Computed values

| Crystal | Symmetry | Case | measured | Method | Remark | Result |
|---|---|---|---|---|---|---|
| monoclinic HfSi3O8 | C2/m | - | - | B3LYP | - | theoretical smallest direct gap 5.646 eV |
| monoclinic ordered AlP0.5As0.5 | P2_1/m | - | - | DFT-PBEsol | - | polycrystalline shear wave velocity 3.586 km s⁻¹; Debye characteristic temperature from elastic data 421.7 K |
| Sr2NiCu | R3m | - | - | SCAN+rVV10 | - | theoretical electronic band gap 0.00 eV |
| Pt3HgO6 | Cmmm | - | - | DFT-PBEsol | doubtful: the gap is so narrow that the bands may be inverted | average electron effective mass 2.92 mₑ |
| rhombohedral LiInO2 (lithium indate) | R3m | - | - | TM | - | cell volume per atom 11.5 A^3/atom |
| pyrite-type platinum dibismuthide | - | - | density = 13.526 g/cm³ (pyrite, 298 K), a = 6.696 Å (cubic beta phase, single crystal, X-ray diffraction) | DFT (r2SCAN) | - | crystal density 13.13 g/cm3; mean nearest-neighbour distance 2.799 Å; a 6.769 Å; mean distance between the Bi site and its first-shell neighbors 2.799 Å |
| rhombohedral BeS (beryllium sulphide) | R-3m | - | - | r²SCAN+D3(BJ) | - | highest Γ-point phonon frequency of the simulation cell 690.2 cm-1 |
| Ti3Rh2CoAl3 | P-62m | - | - | mBEEF | - | heat of formation -0.79 eV atom⁻¹ |
| tetragonal Ag2ZnSiO4 | I-4 | - | - | r²SCAN+D3(BJ) | - | theoretical electronic band gap 0.86 eV |
| monoclinic Ag2AuGaF6 | C2/m | - | - | r²SCAN+SOC | - | heat of formation -1.79 eV atom⁻¹ |
| tetragonal CaPdAlSi2 | I-4m2 | under biaxial strain of +3.6% in the (100) plane | - | MS0 | - | cell volume per atom 18.4 A^3/atom |
| monoclinic Al4N3P | Cm | - | - | DFT (LDA) | - | hole effective mass (harmonic mean over directions) 0.383 mₑ; modulus of rigidity (Hill average) 80.54 GPa; Young's modulus E in the Hill approximation 206.7 GPa; Poisson's ratio ν_H in the Hill approximation 0.283; empirical-model Hv 12.16 GPa |
| monoclinic GeTiO4 | Cc | - | - | DFT (r2SCAN) | without LO-TO splitting | ω_max(Γ) 1023 cm-1 |
| rhombohedral ordered CdS0.75Se0.25 | R3m | - | - | DFT (r2SCAN) | - | min. optical phonon freq. at Γ (imag. as negative) 29.50 cm-1; lattice thermal conductivity (κ_xx + κ_yy + κ_zz)/3 at 300 K 8.218 W m-1 K-1; lattice thermal conductivity κ_⊥ (normal to c) at 300 K 8.918 W m-1 K-1; orientation-averaged phonon thermal conductivity at 300 K for isotopically pure material 8.479 W m-1 K-1 |
| Ru2B3 | P63/mmc | - | - | SCAN | - | heat of formation -0.32 eV atom⁻¹ |
| In2Al2N3P | Pmm2 | - | - | PET-OMAD-S (machine-learned potential) | - | heat of formation -0.46 eV atom⁻¹ |
| triclinic AlIn5SbAs5 | P1 | - | - | hybrid DFT (HSE06) | - | average electron effective mass 0.06 mₑ |
| monoclinic Ga2AlB2P5 | Cm | - | - | DFT-PBEsol | - | a 18.89 Å; b lattice parameter 3.550 Å; lattice parameter c 5.058 Å; crystal density 3.483 g/cm3; mean nearest-neighbour distance 2.111 Å; conventional-cell β 105.4 ° |
| cubic RuCo2Ga | Fm-3m | same cell size and shape as FeCo2Ga | - | DFT-PBEsol | - | min. optical phonon freq. at Γ (imag. as negative) 213.8 cm-1 |
| rhombohedral Mg4Te7O | R3 | - | - | B1WC | doubtful: it includes the strain energy of another functional's geometry | formation energy referenced to the Pa-3 phases of MgO2 and MgTe2 53.47 meV per atom |
| rhombohedral LuAgSSe | R-3m | under biaxial strain of +3% in the (11-20) plane | - | DFT (r2SCAN) | - | strain-induced change in total energy 7.203 meV per atom; ⟨σ_∥⟩ (tension positive) 1.656 GPa |
| CuAu-ordered CuInS2 | P-4m2 | +1.5% biaxial strain in the (110) plane | - | revTPSS | - | strain-induced change in total energy 1.387 meV per atom; ⟨σ_∥⟩ (tension positive) 0.833 GPa |
| tetragonal LiCuSc2Te4 | I-42m | - | - | DFT-PBEsol | - | bulk elastic modulus 36 GPa |
| hexagonal RbLuS2 | P6_3/mmc | - | - | DFT (LDA) | - | min. optical phonon freq. at Γ (imag. as negative) 39.35 cm-1 |
| CaSe2 | C2/c | - | - | AM05 | - | cell volume per atom 25.3 A^3/atom |
| orthorhombic Na2AuAs | Cmcm | - | - | DFT-PBEsol | - | min. optical phonon freq. at Γ (imag. as negative) 46.37 cm-1; lattice thermal conductivity (κ_xx + κ_yy + κ_zz)/3 at 300 K 1.367 W m-1 K-1; orientation-averaged phonon thermal conductivity at 300 K for isotopically pure material 1.367 W m-1 K-1 |
| trigonal In3B3As2Sb4 | P3m1 | - | - | DFT-PBEsol | - | DOS near E_F (about ±0.4 eV) 0.294 states/eV per atom |
| MgY2F8 | C2/m | - | - | r²SCAN+D3(BJ)-ATM | without LO-TO splitting | ω_max(Γ) 611 cm-1 |
| trigonal Pb2CdI6 | P-31m | under biaxial strain of -2.25% in the (0001) plane | - | HSE06+D3 | - | a 7.652 Å; lattice parameter c 7.295 Å; crystal density 5.783 g/cm3; mean nearest-neighbour distance 3.060 Å; shortest bond length from Pb to its first coordination sphere 3.210 Å; first-shell Pb bond distance (max.) 3.210 Å |
| CaCdC4N4S4 | C2 | - | - | DFT-PBEsol | - | heat of formation -0.12 eV atom⁻¹ |
| monoclinic Ga2S2Se | Cc | - | - | r²SCAN+SOC | - | heat of formation -0.79 eV atom⁻¹ |
| tetragonal BaMnGe | P4/nmm | - | ordered moment = 3.7 μB (powder, for Mn, neutron diffraction) | DFT (r2SCAN) | - | DOS near E_F (about ±0.2 eV) 0.549 states/eV per atom; spin polarization ratio near the Fermi energy 6.27 %; max. atomic spin moment m_s 4.166 Bohr magnetons |